Calculated properties

Compound; Symmetry; Case; experimental value; Method; Remark; Result
Ga2Ge2O7; Fd-3m, cubic; -; -; rev-vdW-DF2; -; calculated energy gap 1.26 eV
AlAsGa2Sb2; Imm2, orthorhombic; -; -; GW (G0W0 from HSE06); -; calculated energy gap 1.51 eV
Al3CoTa2; R-3m, rhombohedral; -; -; WC; -; V/N 14.5 Å3/atom
hexagonal Sb2Te; P-3m1, trigonal; under uniaxial strain of -0.8% in the [1-100] direction; Sb2Te (P-3m1): highest zone-centre phonon 162 cm⁻¹ (film, Raman at room temperature); rVV10; without LO-TO splitting; maximum zone-center phonon frequency (no LO-TO splitting) 163 cm⁻¹
Cu2LaLuO2Te2; P4mm, tetragonal; -; -; PBEsol; -; lowest ω_opt(Γ) (< 0 if imaginary) 44.38 cm⁻¹
Ag2AuRbS2; C2/m, monoclinic; +0.8% (010) biaxial strain; -; DD-RSH-CAM+SOC; -; calculated smallest direct gap 3.675 eV
Lu3AgO6; P-1; -; -; r2SCAN; without LO-TO splitting; maximum zone-center phonon frequency (no LO-TO splitting) 624 cm⁻¹
Cu2CdSiSe4; Pmn21; +2% uniaxial strain along [100], other dimensions held; -; HSE06; -; calculated energy gap 1.51 eV
HfC2; P6/mmm; -; -; PET-OMAD-S (machine-learned potential); -; V/N 9.1 Å3/atom
AlBiTe2; C2/c, monoclinic; -; -; r2SCAN; -; "electronic density of states near the Fermi level (within about 0.4 eV) 0.328 states/eV per atom; max. Γ phonon freq. (computed cell) 302.5 cm⁻¹"
AlLa2Sn; Amm2, orthorhombic; -; -; MACE-MPA-0 (machine-learned potential); -; lowest ω_opt(Γ) (< 0 if imaginary) 75.10 cm⁻¹
AsGa5N4; R3m, rhombohedral; -; -; GFN1-xTB (tight binding); -; V/N 15.0 Å3/atom
GaIn2LaO6; R-3, rhombohedral; -; -; r2SCAN; -; electron effective mass m* 0.37 m_0
BaIrRhO6; P312; +1% uniaxial strain along [0001]; -; rev-vdW-DF2; -; electronic density of states near the Fermi level (within about 0.2 eV) 0.664 states/eV per atom
CdO3Pb; R-3, rhombohedral; -; -; PBEsol; without LO-TO splitting; maximum zone-center phonon frequency (no LO-TO splitting) 525 cm⁻¹
GaTaTiW; F-43m, cubic; -; -; PBEsol; doubtful; average v_F 2.098 10⁵ m/s
Au4Ca4Bi3Sb; P-43m; -; -; HSE06; -; calculated energy gap 0.00 eV
wurtzite zinc telluride; -; applied [11-20]–[0001] shear of +2.4%; -; r2SCAN; -; "energy relative to the unstrained structure 1.073 meV atom⁻¹; σ_shear 0.503 GPa"
Co5Mn; P-62m, hexagonal; -; -; HSE06; "doubtful: it relaxed to a cell whose proportions differ from the given one's by over 8%; without LO-TO splitting"; maximum zone-center phonon frequency (no LO-TO splitting) 307 cm⁻¹
Ti4TaPd3; P4/mmm; -; -; HSE06; -; calculated energy gap 0.00 eV
AlHPRb; P63mc, hexagonal; -3% (0001) biaxial strain; -; PET-OMAD-S (machine-learned potential); -; lowest ω_opt(Γ) (< 0 if imaginary) 62.45 cm⁻¹
HfPt7; Fm-3m, cubic; -; -; r2SCAN; -; "D_calc 20.39 g/cm³; mean distance to the closest neighbouring atom 2.812 Å; cell length a 7.952 Å; ⟨d_NN⟩ (Hf site, 12-fold coordination) 2.812 Å"
PtRhRuV; Pmmm, orthorhombic; -; -; PET-OMAD-S (machine-learned potential); -; formation energy -0.37 eV per atom
YNi2Ga4; I4/mmm; -; -; r2SCAN; -; "D_calc 7.588 g/cm³; mean distance to the closest neighbouring atom 2.590 Å; cell length a 6.487 Å; unit-cell parameter c 5.046 Å; ⟨d_NN⟩ (Ga site, 11-fold coordination) 2.743 Å"